DFT results

compound & space group & method & remark & result & measured \\
\hline
hexagonal CuSe & - & revPBE & - & calculated band gap 0.00 eV & - \\
Bi$_{2}$O$_{2}$Se & No. 139 & HSE06+D3 & - & volume 17.6 Å³ per atom & volume 18.49 Å³/atom (diffraction) \\
Ni$_{2}$SiO$_{4}$ & No. 227 & PBE+D3 & D3 may have made this false & lattice constant a 8.077 Å & a = 8.043 Å (γ (spinel), 296 K, X-ray diffraction) \\
MnPSe$_{3}$ & No. 148 & vdW-DF2 & in its own antiferromagnetic order & net magnetic moment 0.00 μB per atom & - \\
chalcopyrite InCuS$_{2}$ & - & PBEsol, harmonic, on the crystal relaxed again in that & without LO-TO splitting & highest zone-center phonon frequency 320 cm⁻¹ & highest zone-centre phonon 328 cm⁻¹ (infrared spectroscopy) \\
BiPS$_{4}$ & No. 73 & HSE & - & calculated least direct gap 2.48 eV & - \\
FeSiO3 & Pbca & HSEsol & in its own antiferromagnetic order & net magnetic moment 0.00 μB per atom & - \\
wurtzite BeO & - & GGA-PBE & - & highest phonon at Γ with LO-TO splitting 1066 cm⁻¹ & zone-centre LO phonon 1085 cm⁻¹ (wurtzite, single crystal, A1) \\